DFT results

1. tetragonal FeS [No. 129]: DFT-PBE (remark: not the ground state) calculated band gap Eg 0.00 eV; vs lab value: FeS (hexagonal troilite, P-62c): band gap 0.04 eV
2. orthorhombic TiNbSi4 [No. 22], -3.6% equibiaxial strain in (010): DFT-r2SCAN calculated band gap Eg 0.00 eV
3. orthorhombic ordered Hf0.25Zr0.75O2 [No. 38], [100] axis strained uniaxially by +1%: HSE06@PBE calculated band gap Eg 6.13 eV
4. monoclinic ordered Sn0.5Ge0.5Se0.25Te0.75 [No. 8]: HSE06@PBE calculated band gap Eg 0.42 eV
5. 15R-SiC, +1% biaxial strain in (0001), no Poisson relaxation: DFT-r2SCAN calculated band gap Eg 2.30 eV; vs lab value: unstrained SiC (15R, R3m): band gap 3.0 eV (indirect)
6. AgHgAsS3 [Cc]: DFT (LDA) calculated band gap Eg 0.98 eV; vs lab value: band gap 1.9 eV (powder)
7. trigonal Cd6S5Se [No. 164]: DFT-r2SCAN calculated band gap Eg 0.23 eV
8. tetragonal GeSe2 [No. 122]: DFT (LDA) (remark: doubtful: it relaxed to a cell whose proportions differ from the given one's by over 8%) calculated band gap Eg 1.00 eV; vs lab value: GeSe2 (amorphous): optical gap 2.2 eV (optical absorption)
9. monoclinic ordered W0.375Mo0.625N [No. 8], -2% equibiaxial strain in (001): DFT-PBEsol calculated band gap Eg 0.00 eV
10. MoSe2, 2D sheet: DFT-PBE calculated band gap Eg 1.45 eV
11. simple cubic Sn, at 2 gigapascals: DFT-PBEsol calculated band gap Eg 0.00 eV; vs lab value: Sn (α (gray tin), Fd-3m) at ambient pressure: band gap 0.0 eV (zero-gap)
12. trigonal LiNbO3, [1-100] axis strained uniaxially by -0.5%: DFT-PBE calculated band gap Eg 3.51 eV; vs lab value: unstrained LiNbO3 (R3c): band gap 4.19 eV (ultraviolet reflectivity)
13. cubic LiGaC [No. 216]: DFT-HSE06 calculated band gap Eg 1.67 eV
14. Ge3Si3N8 [R-3m], +0.5% biaxial strain in the (0001) plane: RPBE calculated band gap Eg 2.56 eV
15. α-LiH2N [No. 82], at 4 gigapascals: HSE06@PBE calculated band gap Eg 5.36 eV
16. cubic ordered Al0.25Ga0.75N [No. 215], in the Sc3AlN4 lattice: DFT-HSE06 calculated band gap Eg 2.16 eV; vs lab value: Al0.25Ga0.75N (alloy, amorphous): optical gap 4.1 eV (film, from transmission cutoff near 300 nm, UV-visible transmission)
17. rhombohedral Sc5Y2N7 [No. 166]: r2SCAN+rVV10 calculated band gap Eg 0.32 eV
18. MgCdZn2Si2O8 [C2], -0.5% biaxial strain in the (010) plane: PBE0@PBE calculated band gap Eg 5.16 eV
19. Mg2SnGeO4 [Cm], -3% uniaxial strain along [100], other dimensions held: rev-vdW-DF2 calculated band gap Eg 1.73 eV
20. monoclinic ordered Sn0.5Ge1.5SiN4 [No. 6]: AM05 calculated band gap Eg 2.49 eV
21. cassiterite (SnO2): PBE0@PBE calculated band gap Eg 3.41 eV; vs lab value: band gap 3.8 eV (rutile, powder, UV-vis-NIR diffuse reflectance)
22. tetragonal ordered Rb0.2Cs0.8Cl0.6Br0.4 [No. 123]: DFT-PBEsol calculated band gap Eg 4.57 eV
23. rhombohedral LaGaO3 [No. 167], -1.5% equibiaxial strain in (0001): DFT-PBEsol calculated band gap Eg 3.95 eV; vs lab value: unstrained LaGaO3 (orthorhombic perovskite, Pnma): band gap 4.4 eV
24. monoclinic Ca2SnTeO6 [No. 12], +1.5% equibiaxial strain in (001): HSE06@PBE calculated band gap Eg 2.04 eV